Calculated properties

## Ga6AsBi5 in C222
PET-MAD-S 1.6 (machine-learned potential) results
shear modulus (VRH average): 26.82 GPa
E_VRH: 67.16 GPa
Poisson's ratio (Hill): 0.252
vL (polycrystal): 3.399 km/s
vt (polycrystal): 1.957 km/s
elastic Debye temperature θD: 207.3 K

## Mg₂TiO₄ in I4̄2d, #122
B3LYP results
computed electronic band gap: 6.48 eV

## LiGaSe2 in I-42d
PET-MAD-S 1.6+D3(BJ) (machine-learned potential) results
cell volume per atom: 22.9 Å^3/atom
experimental value: LiGaSe2 (Pna21): volume 22.98 Å³/atom (diffraction)

## HfTi₂S₆ in P3̄1m, #162
r²SCAN+D3(BJ) results
unit cell dimension a: 6.030 Å
lattice parameter c: 5.747 Å
density: 4.282 g/cm^3
average nearest-neighbor distance ⟨dNN⟩: 2.440 Å

## CrRh₂Ni₉ in P4/mmm, #123
DFT-r2SCAN results
DOS within ~0.4 eV of EF: 1.153 states/eV per atom
spin polarization near the Fermi level: -36.50 %
largest local magnetic moment (spin contribution): 2.767 μ_B

## Zn₃Hg₅Se₄Te₄ in P3m1, #156, Cm ordering, 50% unlike pairs
DFT-PBEsol results
shear modulus (VRH average): 16.39 GPa
E_VRH: 44.24 GPa
ΔE relative to the Cm ordered structure (58% unlike pairs): -7.943 meV per atom
Poisson's ratio (Hill): 0.350
vL (polycrystal): 3.139 km/s
vt (polycrystal): 1.509 km/s

## Sn₄Ge₂S₃Te₃ in P2/m, #10, under 1.5 GPa pressure
DFT-r2SCAN results
cell volume per atom: 26.4 Å^3/atom

## KRb₅Ag₂Br₄ in C2/m, #12, [100] axis strained uniaxially by -0.75%
DFT-r2SCAN results
remark: doubtful
reciprocal of the direction-averaged inverse hole effective mass: 1.569 m0